Calculated properties

When unstrained YN (Fm-3m) is measured, the volume is 14.65 Å³/atom (diffraction). Within GGA-PBE, rock-salt YN (space group Fm-3m) (-0.8% uniaxial strain along [110]) is found to have a volume per atom of 14.6 Å^3/atom.
tetragonal SnS2 (space group I-42d, #122) was studied in LDA, where its volume per atom equals 25.0 Å^3/atom.